compound	symmetry	system	theory	cell volume per atom [Å³ per atom]	measured
Ga<sub>5</sub>Zn<sub>3</sub>La<sub>2</sub>	P-4m2, #115	-	DFT-r2SCAN	20	-
Cu2GeTe2S	Cc	-	r²SCAN+rVV10	23	-
zinc-blende BP	F-43m	no spin	DFT-r2SCAN	12	BP (F-43m): volume 11.68 Å³/atom (diffraction)
Sc6Rh5	I4/mmm	-	DFT-r2SCAN	17	-
VNiTe<sub>2</sub>	Pmna, #53	-	DFT-r2SCAN	23	-
NiCoV<sub>6</sub>	Pm-3, #200	-	DFT-r2SCAN	12	-
Co<sub>2</sub>CaB<sub>6</sub>	Immm, #71	-	DFT-r2SCAN	9	-
Bi2O2(TeO3)	Aem2	-	r²SCAN+D4	16	volume 16.48 Å³/atom (diffraction)
Ir<sub>2</sub>Zr<sub>3</sub>Er	Fd-3m, #227	-	DFT-r2SCAN	21	-
SnMnTeO<sub>6</sub>	P321, #150	-	DFT-HSE06	12	-
Tl2ZrS3	P21/m	-	r²SCAN+rVV10	25	volume 25.30 Å³/atom (293 K, diffraction)
MnCu<sub>4</sub>Te<sub>4</sub>	I-42m, #121	-	r²SCAN+rVV10	23	-
Bi<sub>3</sub>SbS<sub>6</sub>	P2<sub>1</sub>/m, #11	-	r²SCAN+rVV10	25	-
Lu3Pd2Ga9	Immm	-	DFT-r2SCAN	17	-
Cu<sub>5</sub>Pd<sub>2</sub>	C2/c, #15	-	r²SCAN+rVV10	12	-
SbTeSe4	P-1	-	r²SCAN+rVV10	29	-